| compound | space group | method | average volume per atom [A^3/atom] | measured |
|---|---|---|---|---|
| NbNiO$_4$ | #13 | r2SCAN+rVV10 | 10.2 | - |
| D023-Ga$_3$Zr | #139 | PET-MAD-S 1.6 (machine-learned potential) | 17.1 | - |
| GaIn$_2$LuO$_6$ | #146 | PBEsol | 12.1 | - |
| IPZn$_2$ | #160 | SevenNet-0+D3(BJ) (machine-learned potential) | 25.7 | - |
| S$_6$Sn$_2$V | #12 | PBE+D3(BJ) | 20.5 | - |
| zinc blende Si$_{0.5}$Ge$_{0.5}$ | - | PBEsol | 21.5 | - |
| fcc copper | - | SevenNet-0 (machine-learned potential) | 11.8 | volume 11.81 Å³/atom (diffraction) |
| zinc-blende CdTe | F-43m | PBE | 36.4 | volume 34.01 Å³/atom (diffraction) |
| AlGaInP$_3$ | #156 | PET-OMAD-S (machine-learned potential) | 21.9 | - |
| ordered Al$_{0.75}$Ga$_{0.25}$P$_{0.875}$Sb$_{0.125}$ | #8 | SevenNet-0 (machine-learned potential) | 21.7 | - |
| RbO$_3$ (rubidium ozonide) | #140 | SevenNet-l3i5 (machine-learned potential) | 20.0 | - |
| MoReS4 | Pmma | PBE+D3(BJ) | 17.0 | - |
| Al3AsSb2 | Imm2 | LDA | 26.5 | - |
| AgHF$_2$ (silver bifluoride) | #166 | PBEsol | 13.9 | - |
| CN$_2$Nb$_3$Ta$_3$ | #143 | r2SCAN | 13.5 | - |
| In2SeS | R3m | r2SCAN+rVV10 | 27.9 | - |